Calculated properties

C2H4O2N2 (P21/c) was studied in r2SCAN+rVV10, where its splitting of the top two valence bands equals 0.35 eV. Within HSE06, Cr2NiS4 (Fd-3m, cubic) is found to have a calculated smallest direct band-gap energy E_g,dir of 0.62 eV. Within r2SCAN, InPt4Sc3 (Pmma, orthorhombic) is found to have a shortest Sc–Pt bond length of 2.77 Å and a shortest Pt–In bond length of 2.87 Å. AuBaIn (P-62m, hexagonal) was studied in r2SCAN, where its average volume of barium atoms by Bader partitioning equals 27.3 Å3, its average volume of gold atoms by Bader partitioning equals 32.1 Å3 and its average volume of indium atoms by Bader partitioning equals 28.6 Å3. Within r2SCAN+rVV10, AsScTeY (R3m, rhombohedral) is found to have an average Y Bader charge of 1.66 e, an average Sc Bader charge of 1.63 e, an average As Bader charge of -1.93 e and an average Te Bader charge of -1.35 e. Within r2SCAN, BaMgPd2 (R-3m, rhombohedral) is found to have an elastic constant C11 of 83.1 GPa, an elastic constant C12 of 28.4 GPa, an elastic constant C13 of 23.5 GPa, an elastic constant C33 of 74.8 GPa, an elastic constant C44 of 14.9 GPa and an elastic constant C14 of -1.9 GPa. Within r2SCAN, PdTe (Fm-3m, cubic) is found to have a volume of 22 Å³ per atom. When PdTe (P63/mmc) is measured, the volume is 21.17 Å³/atom (diffraction). Within r2SCAN+rVV10, Br4Cs2F2Pu (C2/m, monoclinic) is found to have an E_form of -2.5 eV/atom. CuGaSTe (I212121, orthorhombic) was studied in r2SCAN + spin-orbit coupling, where its spin-orbit splitting energy Δ_0 of the valence band equals 0.28 eV, its spin splitting ΔE_VB equals 0.00 meV, its spin-splitting parameter α of the valence band equals 0.12 eV Å, its conduction band spin-splitting energy equals 0.00 meV and its spin-splitting strength α in the conduction band equals 0.09 eV Å. Within r2SCAN, DyLiO2 (P21/c, monoclinic) is found to have an elastic constant C46 of 0.0 GPa. Within r2SCAN, CrNb3Ta4 (P4/mmm, tetragonal) is found to have a shortest Ta–Cr bond length of 2.73 Å and a shortest Ta–Nb bond length of 2.83 Å. SrReO4F (C2/m) was studied in r2SCAN, where its shortest Re–O bond length equals 1.72 Å and its shortest Sr–F bond length equals 2.31 Å. AuCu4 (C2/m, monoclinic) was studied in r2SCAN, where its average volume of copper atoms by Bader partitioning equals 11.6 Å3 and its average volume of gold atoms by Bader partitioning equals 17.6 Å3. Ir2Sc3Zn3 (P-62m, hexagonal) was studied in r2SCAN, where its σ_abs/V for a small spherical nanoparticle in water at λ = 400–700 nm equals 18 μm²/μm³ and its σ_abs/V for a small spherical nanoparticle in water at λ = 700–1350 nm equals 3.9 μm²/μm³. TlHgUBr6 (P-31c) was studied in r2SCAN+U shifted to the HSE06 gap, where its calculated optical absorption onset relative to E_g equals 0.02 eV, its threshold energy for direct absorption of 10 per micrometer equals 1.42 eV, its α at 589 nm (direct transitions only) equals 9.1 per μm and its ideal solar conversion efficiency of a 0.5 micron thick PV cell without phonon-assisted absorption equals 25.2 %. Cl5PuRb (C2/c, monoclinic) was studied in r2SCAN+rVV10, where its effective mass of holes at 6° to the ab-plane normal equals 3.4 m_e, its effective hole mass parallel to b equals 3.7 m_e and its hole effective mass at 6° from the a axis equals 8.8 m_e. AuCuInTi (F-43m, cubic) was studied in r2SCAN, where its reflectivity at 450 nm equals 48 %, its reflectivity at 550 nm equals 39 %, its reflectivity at 633 nm equals 43 % and its reflectivity at 650 nm equals 44 %. Au2Mg3Pd (P4/mmm, tetragonal) was studied in r2SCAN, where its shortest Mg–Pd bond length equals 2.75 Å and its shortest Mg–Au bond length equals 2.82 Å. Within r2SCAN+U+rVV10, AgBr6CrNa2 (R3, rhombohedral) is found to have a magnetic moment of 0.3 Bohr magnetons per atom. Ag2Cl6Hf (P-31m, trigonal) was studied in r2SCAN+rVV10, where its m*_DOS (electrons) equals 2.9 m_e, its effective conduction band density of states (300 K) equals 1.2e+20 per cm³, its spacing of the two lowest CBs equals 0.29 eV, its hole effective mass equals 3.4 m_e, its m_dh* equals 11 m_e and its effective DOS N_v (T = 300 K) equals 9.7e+20 per cm³. Yb2Pt2Pb (P4/mbm) was studied in r2SCAN, where its n(Pb 6s) per atom summed over filled states equals 1.4, its normalized first moment of the occupied Pb 6s projected density of states about E_F equals -8.93 eV, its n(Pb 6p) per atom summed over filled states equals 2.4 and its normalized first moment of the occupied Pb 6p projected density of states about E_F equals -2.85 eV. Ga3Ni7Zn2 (Fmmm, orthorhombic) was studied in r2SCAN, where its reflectivity at 450 nm equals 41 %, its reflectivity at 550 nm equals 57 %, its reflectivity at 633 nm equals 63 % and its reflectivity at 650 nm equals 63 %. Within r2SCAN+rVV10, Ba6FNPb2 (Fm-3m, cubic) is found to have an average Ba Bader charge of 1.17 e, an average Pb Bader charge of -2.12 e, an average N Bader charge of -1.86 e and an average F Bader charge of -0.90 e. Within r2SCAN+U shifted to the HSE06 gap, CaO14P4V2 (P-1, triclinic) is found to have a static refractive index n(0) of 1.69, a high-frequency relative permittivity of 2.87, an optical constant n at 589 nm of 1.72, a Δn (long-wavelength limit) of 0.073, a birefringence at a wavelength of 589 nm of 0.083 and a reciprocal dispersive power of 38.